formula & symmetry & system & theory & computed smallest direct gap [eV] & measured \\
\hline
Al$_3$Cu$_2$AgO$_6$ & C2/m, No. 12 & - & r2SCAN & 2.522 & - \\
BN & P$\bar{6}$m2, No. 187 & at 0.5 GPa & rev-vdW-DF2 & 4.388 & BN (hexagonal (h-BN), P63/mmc): smallest direct gap 6.4 eV (film, 300 K, photocurrent spectroscopy) \\